DFT results

| Crystal | Space group | System | lab value | Functional | Remark | Result |
|---|---|---|---|---|---|---|
| SiP2O7 | P21/c | - | - | PBE+D3(BJ) | - | energy relative to the P63/m phase 20.99 meV/atom |
| Nb8Al2C3N3 | P-3m1 | uniaxially strained by +0.75% along [0001] | - | DFT-PBE | - | calculated VBM–CBM gap 0.0 eV |
| RuPtNi2Si4 | Pm | +3% uniaxial strain along [100] | - | DFT-PBEsol | - | near-Fermi-level density of states (DOS, window half-width ≈ 0.2 eV) 0.296 states/eV per atom |
| lithium magnesium tin germanide Li2MgSnGe2 | R3m | - | - | DFT-PBE | - | V/N 21 Å^3/atom |
| ordered PbSe0.5Te0.5 | Pmc21 | - | - | DFT-PBEsol | - | enthalpy of formation -0.4 eV per atom |
| GaIn2AsSb2 | P3m1 | - | - | DFT (LDA) | - | V/N 29 Å^3/atom |
| cubic niobium carbide | - | - | - | DFT-PBE | - | near-Fermi-level density of states (DOS, window half-width ≈ 0.2 eV) 0.361 states/eV per atom; ⟨vF⟩ 8.157 10⁵ m/s |
| rutile titanium dioxide | P42/mnm | (001) biaxial strain, ε = +0.5% | unstrained TiO2 (rutile, P42/mnm): highest zone-centre phonon 826 cm⁻¹ (Raman-active B2g mode) | Buckingham (force field) | without LO-TO splitting | highest optical phonon frequency at Γ 855 1/cm |
| Si8GeCSn6 | Cm | uniaxially strained by +1.6% along [001] | - | DFT-PBE | - | V/N 24 Å^3/atom |
| Li4GeO4 (lithium orthogermanate) | P-1 | in the Li4SiO4 lattice | - | DFT-PBEsol | - | mean distance to the closest neighbouring atom 1.827 Å; average distance from the Ge site to its 4 nearest neighbors 1.755 Å |
| strontium aluminum zirconium oxide SrAl2ZrO6 | Imm2 | biaxially strained by +1.6% in the (001) plane, cell otherwise fixed | - | DFT-PBE | - | mean distance to the closest neighbouring atom 1.988 Å; minimum first-shell distance around Al 1.864 Å; longest Al–neighbour distance in the first coordination sphere 2.124 Å |
| α-SnO | P4/nmm | started as Cmce | - | PBE+D3(BJ) | - | elastic constant C33 39.88 GPa; elastic constant C44 28.96 GPa; energy relative to the P4/nmm phase 0.00 meV/atom |
| Ni-Cu-Sn compound Ni3Cu3Sn2 | Pmm2 | biaxially strained by +1% in the (001) plane, cell otherwise fixed | - | TPSS | - | near-Fermi-level density of states (DOS, window half-width ≈ 0.2 eV) 0.549 states/eV per atom |
| Ag-Ga-Sn compound Ag6GaSn | Pmm2 | biaxially strained by +3% in the (001) plane, cell otherwise fixed | - | PET-MAD-S 1.6 (machine-learned potential) | - | strain energy per atom 15.42 meV/atom; mean in-plane stress σ∥ (positive = tensile) 4.240 GPa |
| ordered In0.25Al0.75P | R3m | (10-10) biaxial strain, ε = +0.75% | - | PET-MAD-S 1.6+D3(BJ) (machine-learned potential) | - | V/N 22 Å^3/atom |
| aluminum zirconium nitride AlZrN2 | R-3m | in the AlMoN2 lattice | - | DFT-PBEsol | - | near-Fermi-level density of states (DOS, window half-width ≈ 0.2 eV) 0.237 states/eV per atom; ⟨vF⟩ 7.079 10⁵ m/s |
| A-lanthanum oxide | - | uniaxially strained by +1% along [0001] | unstrained La2O3 (P-3m1): band gap 6.0 eV (indirect, approximate) | GW (G0W0 from PBEsol) | - | calculated VBM–CBM gap 5.5 eV |
| MnFeNi6 | P4/mmm | +1.5% biaxial strain in the (001) plane | - | DFT-PBE | - | near-Fermi-level density of states (DOS, window half-width ≈ 0.2 eV) 0.723 states/eV per atom; near-EF spin polarization -43.72 %; largest single-site spin moment (m_max) 3.391 μ_B; strain energy per atom 3.388 meV/atom; mean in-plane stress σ∥ (positive = tensile) 3.247 GPa |
| orthorhombic ZnGeN2 | Pna21 | +0.5% biaxial strain in the (001) plane | unstrained ZnGeN2 (Pna21): band gap 3.2 eV | optB88-vdW | - | calculated lowest direct band-gap energy E_dir 1.628 eV |
| NiCu | P-6m2 | -3% biaxial strain in the (0001) plane, other dimensions held | - | PET-OMat-S (machine-learned potential) | - | strain energy per atom 30.18 meV/atom; mean in-plane stress σ∥ (positive = tensile) -15.30 GPa |
| wurtzite silver iodide | - | - | band gap 2.8 eV | HSE06+D3(BJ) | - | calculated lowest direct band-gap energy E_dir 2.536 eV |
| BiSbS3 | - | sheet | - | PET-OMat-S (machine-learned potential) | - | enthalpy of formation -0.3 eV per atom |
| Cd2Sb2O7 (cadmium pyroantimonate) | Fd-3m | - | - | DFT-PBEsol | doubtful: the differences between the cells may be largely numerical noise or rounding | reciprocal of the direction-averaged inverse hole effective mass 2.839 mₑ |
| tetragonal strontium stannate | - | - | SrSnO3 (Pnma): volume 13.13 Å³/atom (diffraction) | RPBE | - | V/N 14 Å^3/atom |